DFT results

| Formula | Symmetry | System | Method | Remark | Result | lab value |
|---|---|---|---|---|---|---|
| TiBiO3 | Pm-3m | pressurized to 8 GPa | SCAN | - | density of states within about 0.2 eV of the Fermi level 0.443 states/eV per atom | - |
| Ta3Nb3Si4 | Amm2 | -0.8% biaxial strain in the (001) plane | DFT (r2SCAN) | - | density of states within about 0.2 eV of the Fermi level 0.580 states/eV per atom; energy relative to the unstrained cell 2.554 meV/atom; mean in-plane stress, positive in tension -3.233 GPa | - |
| MoSiC2 | P63mc | - | optB88-vdW | - | density of states within about 0.2 eV of the Fermi level 0.344 states/eV per atom | - |
| WTiO4 | Cmmm | +3.6% uniaxial strain along [100] | DFT (LDA) | - | density of states within about 0.2 eV of the Fermi level 0.575 states/eV per atom; energy relative to the unstrained cell 22.33 meV/atom; uniaxial stress, positive in tension 18.63 GPa | - |
| SnCuAg2 | P3m1 | - | r2SCAN+rVV10 | doubtful | density of states within about 0.2 eV of the Fermi level 0.304 states/eV per atom | - |
| SnTa2S6 | C2/m | - | DFT-PBEsol | - | density of states within about 0.2 eV of the Fermi level 0.232 states/eV per atom | - |
| CdSn2MgS4 | Cmmm | pressurized to 2 GPa | LAK | - | density of states within about 0.2 eV of the Fermi level 0.112 states/eV per atom | - |
| Ni6Si2Ge | P-6 | pressurized to 5 GPa | DFT (r2SCAN) | - | density of states within about 0.2 eV of the Fermi level 0.283 states/eV per atom | - |
| VTiHf2N4 | Cmmm | +2% biaxial (001) strain at constant perpendicular cell length | SCAN | doubtful | density of states within about 0.2 eV of the Fermi level 0.280 states/eV per atom; spin polarisation near the Fermi level -53.12 %; largest spin moment on one atom 2.158 μB; energy relative to the unstrained cell 17.04 meV/atom; mean in-plane stress, positive in tension 12.47 GPa | - |
| palladium (Pd) | - | - | SCAN | - | density of states within about 0.2 eV of the Fermi level 2.021 states/eV per atom; mean Fermi velocity 3.007 10⁵ m/s; shear modulus (Hill average) 43.35 GPa; Young's modulus (Hill average) 121.3 GPa; elastic constant C11 230.5 GPa; elastic constant C12 184.2 GPa | shear modulus = 44.1 GPa (polycrystal, 293 K), Young's modulus = 124 GPa (fcc), C11 = 227.1 GPa (cubic, single crystal), C12 = 176 GPa (cubic, single crystal) |
| CrMgPBr | Pmm2 | under +1.5% shear between [010] and [001] | DFT (r2SCAN) | - | density of states within about 0.2 eV of the Fermi level 0.381 states/eV per atom; mean Fermi velocity 2.961 10⁵ m/s; spin polarisation near the Fermi level 100 %; largest spin moment on one atom 3.715 μB | - |
| SrVO3 | Pm-3m | on the lattice of SrMoO3 | PW91 | - | density of states within about 0.2 eV of the Fermi level 0.405 states/eV per atom; spin polarisation near the Fermi level 26.30 %; largest spin moment on one atom 0.415 μB | - |
| Ru2AsS | Pmm2 | - | DFT (LDA) | - | density of states within about 0.2 eV of the Fermi level 0.507 states/eV per atom; mean Fermi velocity 3.659 10⁵ m/s | - |
| Al2Se2Te | R-3m | same cell size and shape as Ga2Se2Te | PBE+D3(BJ) | - | density of states within about 0.2 eV of the Fermi level 0.174 states/eV per atom | - |
| AlCo2Ti | P4/mmm | - | DFT-PBE | - | density of states within about 0.2 eV of the Fermi level 0.559 states/eV per atom; mean Fermi velocity 2.925 10⁵ m/s; spin polarisation near the Fermi level 42.54 %; largest spin moment on one atom 0.646 μB | AlCo2Ti (Fm-3m): ordered moment = 0.35 μB (for Co) |
| PbAg2GeO4 | P-3m1 | pressurized to 4 GPa | revPBE | - | density of states within about 0.2 eV of the Fermi level 0.352 states/eV per atom | - |